Simulation summary

optB88-vdW run on W2SSe3 (Pmc2_1), freestanding sheet, 1 layer thick (remark: doubtful) finished: electron affinity = 4.0 eV
MACE-MPA-0 (machine-learned potential) run on HfNbO4 (P-4m2) finished: volume = 11 Å³ per atom
GGA-PBEsol run on Ba2CuHgS4 (P4/mmm), neutral missing Hg atom, supercell of 32 atoms (remark: doubtful) finished: density of states within about 0.4 eV of the Fermi level = 0.314 states/eV per atom
r2SCAN+rVV10 run on ZnGeCl6 (C2), freestanding sheet, 2-layer finished: electron affinity = 5.0 eV
rev-vdW-DF2 run on WMoSe2Te2 (P3m1), neutral Te-on-Se antisite defect (next to 3 Mo), 24-atom supercell, referenced to the pure elements (remark: doubtful: it includes the strain energy of another functional's geometry) finished: defect formation energy = 0.9 eV
r²SCAN run on AlNbO4 (Cmmm), Mo substitutional on Nb, +2% biaxial strain in the (001) plane ({001} in the parent tetragonal cell), 1/4 doping (remark: doubtful) finished: computed widest gap near the Fermi level = 0.757 eV
GGA-PBEsol run on ZrSiN2F2 (Fdd2) finished: shear modulus (Hill average) = 54.58 GPa, Young's modulus (Hill average) = 145.3 GPa, hole mass (harmonic mean over directions) = 1.650 m_e
GGA-PBEsol run on RuCo2IrSi8 (Cmmm) finished: energy of formation = -0.5 eV per atom
GGA-PBEsol run on gamma-MoC (P-6m2), (11-20) surface, 7.2 Å film finished: surface energy = 3.7 J/m²
GGA-PBE run on CdZnSe2 (P3m1), (11-20)-oriented surface, 4.2 Å thick layer finished: computed band gap = 2.3 eV [experiment: bulk CdZnSe2 (alloy, F-43m): band gap = 2.1 eV (experimental value quoted from Adachi's 2009 compilation)]
DFT-LDA run on Pb5Se3Te2 (C2/m), (100) surface, 19.1 Å film finished: ionization potential = 4.9 eV
r2SCAN+rVV10 run on V2Cl2FBr3, freestanding sheet (remark: doubtful) finished: ionization potential = 6.4 eV
GGA-PBEsol run on YInGa2Al2N6 (P1) finished: density = 5.332 g/cm³, mean distance to the nearest neighbour = 1.949 Å, lattice constant a = 5.214 Å, lattice constant b = 5.746 Å, lattice constant c = 5.764 Å, mean distance from Y to its 4 nearest neighbours = 2.270 Å
MS2 run on HfSSe (P2/m), freestanding sheet, 1 layer thick finished: electron affinity = 5.2 eV
HSE06@PBE run on HfSnS4 (Imma), (110)-oriented surface, 7.8 Å thick layer finished: electron affinity = 5.1 eV
r2SCAN+rVV10 run on LiGaS2, (11-20) film, about 8 Å thick (on the ordered crystal's own axes), with Te for the outermost S finished: electron affinity = 4.0 eV